Simulation summary

compound & space group & case & theory & remark & result & measured \\
\hline
Co$_{2}$CuAl & P4/mmm, no. 123 & - & r²SCAN+rVV10 & - & calculated band gap 0.00 eV & - \\
SnGeP$_{2}$ & R3m, no. 160 & - & MACE-MPA-0+D3(BJ) (machine-learned potential) & - & energy of formation 0.11 eV per atom & - \\
rock-salt SnSb & - & - & r²SCAN+D3(BJ) & - & bulk modulus 62 GPa & - \\
CdZn$_{4}$S$_{5}$ & P3m1, no. 156 & - & mBJ & - & calculated band gap 2.81 eV & CdZn4S5 (alloy, F-43m): band gap = 3.25 eV (film, 190 nm, optical absorption) \\
MgIr$_{6}$Ga$_{6}$ & P6/mmm, no. 191 & under 8 GPa & PBEsol & - & lattice constant a 5.330 Å; lattice constant c 7.955 Å; density 13.54 g/cm³; mean distance to the nearest neighbour 2.517 Å; shortest distance from Ir to its first shell of neighbours 2.497 Å; longest distance from Ir to its first shell of neighbours 2.776 Å & - \\
CdPbO$_{2}$ & P2$_{1}$/m, no. 11 & - & PBE+D3(BJ) & - & mean electron mass 0.36 electron masses & - \\
ZnPdSr2Si6 & Cm & pressurized to 10 GPa & MS2 & - & density of states within about 0.2 eV of the Fermi level 0.206 states/eV per atom & - \\
LaNiInGa & Cmmm, no. 65 & - & PBEsol & - & calculated band gap 0.00 eV & - \\
Mn$_{2}$P & P$\bar{6}$2m, no. 189 & - & AM05 & - & net moment 1.15 μB per atom & - \\
Pb$_{3}$Ge$_{2}$Sn & P3m1, no. 156 & - & MACE-MPA-0 (machine-learned potential) & doubtful: it relaxed to a cell whose proportions differ from the given one's by over 8% & energy of formation 0.22 eV per atom & - \\
PbTaAsO$_{6}$ & P312, no. 149 & - & MACE-MPA-0 (machine-learned potential) & - & shear modulus (Hill average) 41.75 GPa; Young's modulus (Hill average) 108.7 GPa; elastic constant C11 206.9 GPa; elastic constant C12 99.04 GPa; elastic constant C13 43.18 GPa; elastic constant C33 106.6 GPa & - \\
Rb2Se3 & Cmc21 & -2.25% uniaxial strain along [010], other dimensions held & GLLB-SC & - & calculated smallest direct gap 1.648 eV & - \\